Sb2O3 (Pccn) | DFT (r2SCAN) | average volume per atom: 17.1 Å3/atom; vs experiment: volume 16.56 Å³/atom (diffraction)
Li3Mn2GeAs (P4mm) | DFT (r2SCAN) | largest atomic magnetic moment: 3.94 Bohr magnetons | magnetic polarization J: 0.00 T | energy of the lowest non-ferromagnetic order relative to the ferromagnetic state: -333.8 meV per magnetic atom
ordered AgI0.5Br0.5 (P3m1) | hybrid DFT (HSE06) | theoretical VBM–CBM gap: 2.25 eV
Sr3La2Al2O7(O2)2 (I4/mmm) | DFT (r2SCAN) | E_form: -3.01 eV atom⁻¹
NaPH2 (I-4) | DFT (r2SCAN) | E_form: -0.25 eV atom⁻¹
LuCrF5 (lutetium chromium fluoride) (P4/m) | r²SCAN+U | average volume per atom: 19.8 Å3/atom
KGeCl5 (P4/m) | r²SCAN+rVV10 | average volume per atom: 28.2 Å3/atom
TlMgPS4 (C2/m) | hybrid DFT (HSE06) | theoretical minimum vertical gap between the valence and conduction bands: 2.74 eV